{"formula": "VAuAl", "sg": "Cmcm, orthorhombic", "xc": "DFT (PBEsol)", "calculated band gap [eV]": 0.00}
{"formula": "ZrVS3Se", "sg": "P3m1, trigonal", "xc": "SCAN+rVV10", "calculated band gap [eV]": 0.00}
{"formula": "Rb3KSe2", "sg": "P-4m2", "case": "on the lattice of Rb3KS2", "xc": "TASK", "calculated band gap [eV]": 4.61}
{"formula": "Ba4ZrSnO8", "sg": "Cmmm, orthorhombic", "xc": "DFT (PBEsol)", "calculated band gap [eV]": 3.47}
{"formula": "HfTi2GeO8", "sg": "C2/m", "xc": "PBE0", "calculated band gap [eV]": 4.15}
{"formula": "Cd3HgO4", "sg": "Pm-3m", "xc": "HSE06 hybrid DFT", "calculated band gap [eV]": 0.00}
{"formula": "Cu2AlInSe4", "sg": "I-4, tetragonal", "xc": "HSE06 hybrid DFT", "calculated band gap [eV]": 1.48}
{"formula": "TaRuPt4", "sg": "F-43m", "case": "on the lattice of TaRuNi4", "xc": "AM05", "calculated band gap [eV]": 0.00}
{"formula": "InGa3Te4I4", "sg": "P1", "xc": "rVV10", "calculated band gap [eV]": 0.67}
{"formula": "MoS3 (molybdenum trisulfide)", "sg": "Imma, orthorhombic", "xc": "HSEsol", "calculated band gap [eV]": 0.00}
{"formula": "Bi2O2Se (bismuth oxyselenide)", "sg": "I4/mmm, tetragonal", "case": "at 10 GPa", "xc": "HSE06 hybrid DFT", "calculated band gap [eV]": 1.27}
{"formula": "SrPb5Te6", "sg": "C2/m, monoclinic", "case": "at 1.5 GPa", "xc": "AM05", "calculated band gap [eV]": 1.12}
{"formula": "CaIn2PbBr6", "sg": "R3, rhombohedral", "case": "+1.5% [0001] uniaxial strain", "xc": "rev-vdW-DF2", "calculated band gap [eV]": 3.00}
{"formula": "NaAgCaPbCl6", "sg": "R3, rhombohedral", "xc": "HSE06 hybrid DFT", "calculated band gap [eV]": 5.03}
{"formula": "RhCu2Al2", "sg": "Cm", "xc": "r2SCAN+rVV10+SOC", "calculated band gap [eV]": 0.00}
{"formula": "Ba5OSe4", "sg": "Immm, orthorhombic", "xc": "HSE06 hybrid DFT", "calculated band gap [eV]": 2.67}
{"formula": "BaV2PdO8", "sg": "P-3", "case": "+2% biaxial strain in the (11-20) plane", "xc": "DFT (PBEsol)", "calculated band gap [eV]": 1.78}
{"formula": "Ta2WRu", "sg": "Fm-3m, cubic", "xc": "M06-SX", "calculated band gap [eV]": 0.00}
{"formula": "HfZr2TiN2", "sg": "Amm2", "xc": "HSE06 hybrid DFT", "calculated band gap [eV]": 0.00}
{"formula": "Si2CGe", "sg": "P3m1, trigonal", "xc": "GFN1-xTB (tight binding)", "calculated band gap [eV]": 0.00}
{"formula": "Sr3CaCl8", "sg": "Pm-3m, cubic", "xc": "DSH", "calculated band gap [eV]": 8.01}
{"formula": "Ir2PdGa3", "sg": "P4/mmm, tetragonal", "xc": "vdW-DF-cx", "calculated band gap [eV]": 0.00}
{"formula": "ZrTiBSe", "sg": "P-6m2, hexagonal", "case": "constrained to the ZrTiCSe lattice", "xc": "HSE06 hybrid DFT", "calculated band gap [eV]": 0.00}
{"formula": "Sr2CN2F2", "sg": "P-3m1, trigonal", "xc": "r2SCAN meta-GGA", "calculated band gap [eV]": 4.12}
{"formula": "LaInS2", "sg": "Amm2", "xc": "mBEEF", "calculated band gap [eV]": 0.21}
{"formula": "VWGe2Si2", "sg": "C2/m, monoclinic", "xc": "r2SCAN meta-GGA", "calculated band gap [eV]": 0.00}
{"formula": "CaNi2LiZn2", "sg": "P-3m1, trigonal", "xc": "HSE06 hybrid DFT", "calculated band gap [eV]": 0.00}
{"formula": "LuHfSbO6", "sg": "P312, trigonal", "xc": "r2SCAN meta-GGA", "calculated band gap [eV]": 3.88}
{"formula": "TaB2F8", "sg": "C2/m, monoclinic", "case": "constrained to the VB2F8 lattice", "xc": "HSE06+D3(BJ)", "calculated band gap [eV]": 0.00}
{"formula": "SnB2O3F2", "sg": "P31m, trigonal", "xc": "RS-DDH+SOC", "calculated band gap [eV]": 6.85, "expt.": "band gap = 5.1 eV (powder, UV-vis reflectance)"}
{"formula": "BaSrZnN2", "sg": "I4mm, tetragonal", "xc": "HSE06 hybrid DFT", "calculated band gap [eV]": 1.56}
{"formula": "Sc3CoNiPt", "sg": "I4/mmm", "xc": "HSE06 hybrid DFT", "calculated band gap [eV]": 0.00}